Formula, Space group, Case, Method, Remark, Result, experimental value
CGeSiSn(11-20), #160, slab thickness = 7.5 Å, BLYP, -, electron affinity 4.05 eV, -
Hf2O6Th, #162, "nitrogen incorporated on the oxygen sublattice, dopant: N, 16.7%", PBEsol, -, net spin moment of the cell 1 μB; largest spin moment on one atom 0.595 μB, -
Cs3HBr2, P-6m2, "(11-20) surface, 4.9 Å film", HSE06@PBE, -, ionization potential 4.60 eV, -
CoNiPdPt, #47, "aluminum incorporated on the nickel sublattice, dopant: Al, 12.5%", PBE, -, density of states within about 0.4 eV of the Fermi level 1.337 states/eV per atom; spin polarisation near the Fermi level -65.20 %; net spin moment of the cell 26.68 μB; largest spin moment on one atom 2.025 μB, -
chalcopyrite zinc germanium arsenide, #122, "neutral missing arsenic atom, vs. pure elements, 32 atoms/cell", SevenNet-0 (machine-learned potential), -, formation energy 1.52 eV, -
Ni5Y, #191, -, rSCAN, -, net magnetic moment 0.29 μB per atom, -
Si2GeSn, P3m1, "(11-20) surface, 8.1 Å film, hydrogen-capped", LDA, -, ionization potential 4.70 eV, -
NiAs-type chromium antimonide, -, -, PET-OMat-S (machine-learned potential), -, volume 20.5 Å³ per atom, volume = 19.88 Å³/atom (diffraction)
SnPb3O4, I4mm, "sheet, 1 layer", PBE0@PBE, -, computed smallest direct gap 3.967 eV, -
CuMgO2, #11, "silver incorporated on the copper sublattice (site 2 of 2), substitution level 1/8", MS2, doubtful: it includes the strain energy of another functional's geometry, substitution energy 0.93 eV, -
S4SnTi, #10, -, PBE+D3(BJ), -, density of states within about 0.4 eV of the Fermi level 0.198 states/eV per atom, -
SiC, P-6m2, "(11-20) surface, 6.2 Å film", PBE, -, ionization potential 5.14 eV, "SiC (cubic, F-43m): ionisation energy = 7 eV (photoemission threshold)"
layered LCO(11-20), -, slab thickness = 7.0 Å, PBEsol, -, work function 4.34 eV, LiCoO2 (R-3m): work function = 4.36 eV (p-type)
double perovskite strontium nickel molybdate, #87, "nitrogen incorporated on the oxygen sublattice (4-fold site), dopant: N, 8.33%", r²SCAN, -, computed gap between filled and empty levels 0.000 eV, -
wurtzite beryllium oxide(10-10), -, slab thickness = 4.7 Å, PBE0@PBE, -, computed band gap 7.77 eV, "bulk BeO (P63mc): band gap = 10.59 eV (ground-state structure, not zinc-blende; at Γ)"
GeSb2Se2Te2, #160, "manganese incorporated on the antimony sublattice (next to 6 Se), substitution level 1/8", LDA, "doubtful: the moment doesn't fit the electron count, so bands are partly filled on this k-mesh", computed gap between filled and empty levels 0.000 eV, -
beta-Ag2Te, P21/c, -, RPBE, doubtful: it includes the strain energy of another functional's geometry, formation energy -0.03 eV per atom, formation enthalpy = -36 kJ/mol (298.15 K)
Co2Fe3Ti(100), #65, slab thickness = 6.0 Å, AM05, doubtful, work function 4.32 eV, -
ordered BiSbSe1.5S1.5, #6, -, PET-MAD-S 1.6+D3(BJ) (machine-learned potential), -, shear modulus (Hill average) 21.08 GPa; Young's modulus (Hill average) 53.19 GPa; highest zone-centre vibration of the computed cell 261.6 cm⁻¹; Poisson's ratio (Hill average) 0.262, -
CuPt, #123, -, PBEsol, doubtful, density of states within about 0.4 eV of the Fermi level 0.832 states/eV per atom, -
LiSbSe2(010), #8, slab thickness = 5.7 Å, PBE, -, electron affinity 4.28 eV, -
zinc blende ZnO(110), -, slab thickness = 9.7 Å, PBEsol+U, doubtful: it includes the strain energy of another functional's geometry, surface energy 1.08 J/m², -
alpha-zirconium monosilicide(100), -, slab thickness = 3.5 Å, r²SCAN, -, surface energy 2.41 J/m², -
ZrTiO4, Pc, -, PBEsol, -, volume 10.9 Å³ per atom, -